PdNi3Au3In3 [P3m1], -0.8% biaxial strain in the (0001) plane; r2SCAN; out-of-plane strain ε_⊥ for the (0001) orientation 0.639 %
Nb4Mo2Co7 [R3m], +3.6% biaxial strain in the (0001) plane; PBEsol; lattice parameter a 4.938 angstrom; c 24.90 angstrom; D_calc 9.248 g/cm³; mean distance to the closest neighbouring atom 2.465 angstrom; distance from niobium to the closest atom in its first coordination shell 2.501 angstrom; maximum distance from Nb to its first-shell neighbors 3.114 angstrom
hexagonal Zn4Cd6Sr [P-6m2]; OFR2; cell volume per atom 20.5 Å3/atom
KV2S2O [P4/mmm], +1.6% biaxial strain in the (001) plane, other dimensions held; HSE06; near-Fermi-level density of states (DOS, window half-width ≈ 0.4 eV) 0.157 states/eV per atom; largest atomic spin magnetic moment 1.879 μB; strain energy per atom 7.240 meV/atom; average of the two in-plane principal stresses (tension taken as positive) 3.803 GPa
rhombohedral NiPt3Te8 [R-3m], lattice fixed to that of Pt3NiSe8; r2SCAN+D3(BJ); near-Fermi-level density of states (DOS, window half-width ≈ 0.4 eV) 0.448 states/eV per atom
monoclinic CaBaGeS4 [P21/m], under uniaxial strain of -3% in the [100] direction, other dimensions fixed; evGW0@PBEsol; calculated band-gap energy 4.13 eV
tetragonal VTiGe [I4/mmm]; SevenNet-l3i5 (machine-learned potential); formation energy per atom -0.55 eV per atom
monoclinic ordered In0.5Al0.5Se0.25S0.75 [C2/m], C2/m ordering, 60% unlike pairs; PBEsol; formation energy per atom -0.74 eV per atom
tetragonal Ag8V [I4/mmm], lattice fixed to that of VPt8; PBEsol+DMFT; largest long-lived d-shell local moment in the paramagnetic state 3.398 μB; maximum equal-time d-shell moment 3.566 μB
orthorhombic Y4Sb3S [Pmm2], +0.5% (100) biaxial strain; MACE-MPA-0 (machine-learned potential); cell volume per atom 29.2 Å3/atom
cubic Mn3Ga [Fm-3m], at 6 GPa; r2SCAN; near-Fermi-level density of states (DOS, window half-width ≈ 0.2 eV) 0.463 states/eV per atom; ⟨v_F⟩ 2.901 10⁵ m/s; largest atomic spin magnetic moment 3.606 μB [measured: Mn3Ga (I4/mmm) at ambient pressure: ordered moment = 3 μB (powder, for Mn, neutron diffraction)]
trigonal PbSrH2O2ClBr [P3m1], uniaxial strain ε = -0.8% along [11-20]; MS1; cell volume per atom 19.8 Å3/atom
Sc4PtNi2Al [R-3m], -1.5% biaxial strain in the (0001) plane; HSE06; cell volume per atom 17.0 Å3/atom
rhombohedral TiGaInScO6 [R3]; r2SCAN (remark: doubtful); near-Fermi-level density of states (DOS, window half-width ≈ 0.2 eV) 0.180 states/eV per atom
FePtCu [Imm2], spins up-up-down; LDA; net spin moment 0.33 μ_B/atom
orthorhombic ordered In2.5Al0.5N2Sb [Pmm2]; MVS; near-Fermi-level density of states (DOS, window half-width ≈ 0.4 eV) 0.192 states/eV per atom